- CuRuO4 (Cmmm): hybrid DFT (HSE06) maximum atomic magnetic moment μ_max 0.73 μ_B, net magnetization 0.00 T, E(lowest non-FM order) − E(FM) -11 meV per magnetic atom
- Li4Ni3Ti3Nb2O16 (P1): r²SCAN+U maximum atomic magnetic moment μ_max 1.67 μ_B, net magnetization 0.00 T, E(lowest non-FM order) − E(FM) -2 meV per magnetic atom
- ludwigite-type Cu2GaO2(BO3): r²SCAN+U maximum atomic magnetic moment μ_max 0.71 μ_B, net magnetization 0.00 T, E(lowest non-FM order) − E(FM) -9 meV per magnetic atom
- Nd2CoPtO6 (P21/c): r²SCAN+U (remark: 4f moments left out) maximum atomic magnetic moment μ_max 2.55 μ_B, net magnetization 0.00 T, E(lowest non-FM order) − E(FM) -1 meV per magnetic atom
- LiCaUF8 (I-4): r²SCAN+U (remark: the magnetic order is undecided) maximum atomic magnetic moment μ_max 0.87 μ_B, net magnetization 0.08 T, E(lowest non-FM order) − E(FM) 0.0 meV per magnetic atom
- monoclinic NaMnO2: DFT (r2SCAN) maximum atomic magnetic moment μ_max 3.22 μ_B, net magnetization 0.00 T, E(lowest non-FM order) − E(FM) -73 meV per magnetic atom [experiment: ordered moment 2.92 μB (for Mn, neutron powder diffraction)]
- Sc6CoTe2 (P-62m): DFT (r2SCAN) maximum atomic magnetic moment μ_max 1.12 μ_B, net magnetization 0.00 T, absolute spin polarisation at the Fermi level 0.00 %, E(lowest non-FM order) − E(FM) -16 meV per magnetic atom
- CuMnVO4 (Cmcm): hybrid DFT (HSE06) maximum atomic magnetic moment μ_max 4.25 μ_B, net magnetization 0.00 T, E(lowest non-FM order) − E(FM) -11 meV per magnetic atom
- Cu2MnS3 (Fdd2): DFT (r2SCAN) maximum atomic magnetic moment μ_max 3.65 μ_B, net magnetization 0.32 T, absolute spin polarisation at the Fermi level 91 %, E(lowest non-FM order) − E(FM) 56 meV per magnetic atom
- Ca3MgH2 (Cmcm): DFT (r2SCAN) (remark: the magnetic order is undecided) maximum atomic magnetic moment μ_max 0.05 μ_B, net magnetization 0.01 T, absolute spin polarisation at the Fermi level 4 %
- Fe2Co3Al (Cmmm): DFT (r2SCAN) maximum atomic magnetic moment μ_max 3.02 μ_B, net magnetization 1.70 T, absolute spin polarisation at the Fermi level 97 %, E(lowest non-FM order) − E(FM) 177 meV per magnetic atom
- BaCuVO3(PO4) (Pnma): r²SCAN+U maximum atomic magnetic moment μ_max 0.75 μ_B, net magnetization 0.00 T, E(lowest non-FM order) − E(FM) -1 meV per magnetic atom
- K2TlGdI6 (C2): r²SCAN+rVV10 (remark: the magnetic order is undecided) maximum atomic magnetic moment μ_max 7.01 μ_B, net magnetization 0.18 T, E(lowest non-FM order) − E(FM) 0.0 meV per magnetic atom
- Ba2FeO4 (P2_1/c): DFT (r2SCAN) maximum atomic magnetic moment μ_max 2.79 μ_B, net magnetization 0.00 T, E(lowest non-FM order) − E(FM) -8 meV per magnetic atom
- LaCoN3 (P2_1/c): DFT (r2SCAN) maximum atomic magnetic moment μ_max 1.11 μ_B, net magnetization 0.00 T, E(lowest non-FM order) − E(FM) -36 meV per magnetic atom
- ThCo2Ga3 (P6/mmm): DFT (r2SCAN) maximum atomic magnetic moment μ_max 0.76 μ_B, net magnetization 0.00 T, absolute spin polarisation at the Fermi level 0.00 %, E(lowest non-FM order) − E(FM) -19 meV per magnetic atom
- Rb3MnH5 (I4/mcm): DFT (r2SCAN) maximum atomic magnetic moment μ_max 3.42 μ_B, net magnetization 0.00 T, E(lowest non-FM order) − E(FM) -13 meV per magnetic atom
- Y5Zn2 (C2/c): DFT (r2SCAN) (remark: the magnetic order is undecided) maximum atomic magnetic moment μ_max 0.06 μ_B, net magnetization 0.03 T, absolute spin polarisation at the Fermi level 36 %, E(lowest non-FM order) − E(FM) 1 meV per magnetic atom
- LiPd5 (C2/m): DFT (r2SCAN) (remark: the magnetic order is undecided) maximum atomic magnetic moment μ_max 0.28 μ_B, net magnetization 0.16 T, absolute spin polarisation at the Fermi level 41 %, E(lowest non-FM order) − E(FM) 3 meV per magnetic atom
- GdNiO2 (C2/m): r²SCAN+U maximum atomic magnetic moment μ_max 6.85 μ_B, net magnetization 0.00 T, E(lowest non-FM order) − E(FM) -7 meV per magnetic atom
- FeCo8 (I4/mmm): DFT (r2SCAN) maximum atomic magnetic moment μ_max 2.94 μ_B, net magnetization 2.07 T, absolute spin polarisation at the Fermi level 59 %, E(lowest non-FM order) − E(FM) 175 meV per magnetic atom
- Y3Ni4Ga4 (Immm): DFT (r2SCAN) (remark: the magnetic order is undecided) maximum atomic magnetic moment μ_max 0.24 μ_B, net magnetization 0.03 T, absolute spin polarisation at the Fermi level 5 %, E(lowest non-FM order) − E(FM) 0.0 meV per magnetic atom
- MnAsO4 (P2_1/c): r²SCAN+U maximum atomic magnetic moment μ_max 3.32 μ_B, net magnetization 0.65 T, E(lowest non-FM order) − E(FM) 3 meV per magnetic atom
- Ti4VGe3 (P6_322): DFT (r2SCAN) maximum atomic magnetic moment μ_max 0.54 μ_B, net magnetization 0.00 T, absolute spin polarisation at the Fermi level 0.00 %, E(lowest non-FM order) − E(FM) -7 meV per magnetic atom
- La3TiO (Pm-3m): r²SCAN+rVV10 maximum atomic magnetic moment μ_max 1.93 μ_B, net magnetization 0.00 T, absolute spin polarisation at the Fermi level 0.00 %, E(lowest non-FM order) − E(FM) -126 meV per magnetic atom
- CoAl2O4 spinel: r²SCAN+U maximum atomic magnetic moment μ_max 2.50 μ_B, net magnetization 0.00 T, E(lowest non-FM order) − E(FM) -11 meV per magnetic atom [experiment: ordered moment 1.9 μB (spinel, for Co, collinear, along [001])]
- GdAl22O34 (P-1): DFT (r2SCAN) maximum atomic magnetic moment μ_max 7.13 μ_B, net magnetization 0.00 T, E(lowest non-FM order) − E(FM) -28 meV per magnetic atom
- Fe5Co2 (R-3m): r²SCAN+rVV10 maximum atomic magnetic moment μ_max 2.99 μ_B, net magnetization 2.53 T, absolute spin polarisation at the Fermi level 8 %, E(lowest non-FM order) − E(FM) 199 meV per magnetic atom
- La5GaSn2 (I4/mcm): DFT (r2SCAN) maximum atomic magnetic moment μ_max 0.35 μ_B, net magnetization 0.12 T, absolute spin polarisation at the Fermi level 44 %, E(lowest non-FM order) − E(FM) 7 meV per magnetic atom
- Sc4Os7Ge6 (Im-3m): DFT (r2SCAN) maximum atomic magnetic moment μ_max 0.17 μ_B, net magnetization 0.05 T, absolute spin polarisation at the Fermi level 12 %
- Ti3Ni13 (P4/mmm): DFT (PBEsol) (remark: the magnetic order is undecided) maximum atomic magnetic moment μ_max 0.53 μ_B, net magnetization 0.12 T, absolute spin polarisation at the Fermi level 66 %, E(lowest non-FM order) − E(FM) 0.0 meV per magnetic atom
- hexagonal Co2Ge (P63/mmc): DFT (r2SCAN) maximum atomic magnetic moment μ_max 1.58 μ_B, net magnetization 0.00 T, absolute spin polarisation at the Fermi level 0.00 %, E(lowest non-FM order) − E(FM) -40 meV per magnetic atom